Computed values

ScLaBiFeO6 (R3) / DFT (PBE) (remark: not the ground state) / net spin moment: 0.50 μB per atom
B2 rhodium aluminide / r2SCAN meta-GGA / N(E) within ~0.2 eV of EF: 0.242 states/eV per atom / average band velocity magnitude at EF: 6.149 10⁵ m/s / G_Hill: 105.9 GPa / VRH-averaged elastic modulus E: 272.8 GPa / relative energy E_rel (reference: P3m1 structure): -753.4 meV atom⁻¹ / polycrystalline Poisson's ratio ν (Hill average): 0.288
Cu2O (Pn-3m), +1.5% uniaxial strain along [001], other dimensions held / LDA+U (remark: without LO-TO splitting) / highest Γ-point phonon frequency: 672 cm^-1 [measured: unstrained Cu2O (cuprite, Pn-3m): highest zone-centre phonon 605 cm⁻¹ (single crystal, infrared reflectance with Kramers-Kronig transformation)]
B2 MgY (Pm-3m), started as CsCl type / DFT (PBEsol) / theoretical band gap: 0.00 eV
hcp Cd (P63/mmc) / AM05 / N(E) within ~0.2 eV of EF: 0.214 states/eV per atom / average band velocity magnitude at EF: 13.75 10⁵ m/s
Cd5SSe2Te2 (R3m), -1% uniaxial strain along [0001] / DFT (PBE) / average lateral strain: 0.298 %
CdZnSSe (P3m1), +3% biaxial strain in the (11-20) plane / MACE-MPA-0 (machine-learned potential) / strain energy per atom: 12.30 meV atom⁻¹ / mean biaxial stress (tension positive): 2.581 GPa
copper monoselenide (P4/nmm), +1.6% biaxial strain in the (001) plane / PBE+D3(BJ) / lowest zone-center optical phonon frequency (negative if imaginary): 102.8 cm^-1